We ran HSE06 on monoclinic Li2TeS3 (Cc, #9) and found that its calculated direct gap E_g,dir is 2.164 eV. Measurements on Li2TeS3 (P21/c) find an optical gap of 1.95 eV (at an unstated temperature, from the optical absorption spectrum). When tetragonal CaCu2SiSe4 (I-42m, #121) (cell parameters taken from CaCu2SiS4) is calculated with PBEsol, the calculated bandgap energy is 1.12 eV. We ran HSE06 on tetragonal VNi2Ag (P4/mmm, #123) (cell parameters taken from VPd2Ag) and found that its wavenumber of the lowest-lying optical phonon at the Brillouin zone centre (negative if imaginary) is 53.43 cm⁻¹. When monoclinic YScIn2N4 (C2/m, #12) (biaxially strained by -1.2% in the (001) plane) is calculated with PBEsol (remark: without LO-TO splitting), the highest phonon wavenumber at q = 0 (without LO–TO splitting) is 586 cm⁻¹. When rhombohedral RbBiTe2 (R-3m, #166) is calculated with PET-OMat-S (machine-learned potential) (remark: without LO-TO splitting), the highest phonon wavenumber at q = 0 (without LO–TO splitting) is 123 cm⁻¹. When tetragonal Zr3AgZn2 (P4mm, #99) is calculated with r2SCAN, the E_form is -0.17 eV/atom. When tetragonal CaPbSe2 (P4/mmm, #123) is calculated with PBEsol (remark: without LO-TO splitting), the highest phonon wavenumber at q = 0 (without LO–TO splitting) is 161 cm⁻¹. When rhombohedral Ca2LaTaO6 (R-3, #148) is calculated with SevenNet-l3i5+D3(BJ) (machine-learned potential), the E_form is -3.18 eV/atom. We ran PBEsol on orthorhombic Ca2NiAuIn4 (Amm2, #38) and found that its wavenumber of the lowest-lying optical phonon at the Brillouin zone centre (negative if imaginary) is 68.66 cm⁻¹. When monoclinic Ti4SiGe3 (Cm, #8) is calculated with r2SCAN+SOC, the density of electronic states g(E) within roughly 0.4 eV on either side of the Fermi level is 0.486 states/eV per atom. When tetragonal Ba2HFCl2 (P-4m2, #115) (cell parameters taken from Sr2HFCl2) is calculated with r2SCAN (remark: without LO-TO splitting), the highest phonon wavenumber at q = 0 (without LO–TO splitting) is 968 cm⁻¹. We ran r2SCAN on In3Al2As4Sb (R3m) (remark: without LO-TO splitting) and found that its highest phonon wavenumber at q = 0 (without LO–TO splitting) is 359 cm⁻¹. We ran PBEsol on orthorhombic Ca4MgTe2S3 (Imm2, #44) and found that its mean electronic dielectric constant ε_∞ is 6.157 and its static refractive index n(0) averaged over directions is 2.481. When orthorhombic Hf2ZrMoC4 (Pmmm, #47) (cell parameters taken from Ti2ZrMoC4) is calculated with PBEsol, the density of electronic states g(E) within roughly 0.2 eV on either side of the Fermi level is 0.340 states/eV per atom. When monoclinic PtAl6 (C2/m, #12) is calculated with PBEsol (remark: without LO-TO splitting), the highest phonon wavenumber at q = 0 (without LO–TO splitting) is 365 cm⁻¹. When rhombohedral BaNiSn2 (R-3m, #166) is calculated with PBEsol (remark: without LO-TO splitting), the highest phonon wavenumber at q = 0 (without LO–TO splitting) is 185 cm⁻¹.